Computed values

r2SCAN+D3(BJ) run on monoclinic Sc4GeO8(100) slab (space group No. 12), 10.1 Å film finished: VBM depth below vacuum = 8.52 eV
vdW-DF2 run on beta-lutetium pyrosilicate, Rh dopant on a Si site, 16.7% Rh (remark: doubtful) finished: calculated largest energy gap near the Fermi level = 0.805 eV; vs experiment: undoped Lu2Si2O7 (C2/m): optical gap 7.15 eV (10 K, exciton peak in synchrotron VUV luminescence excitation)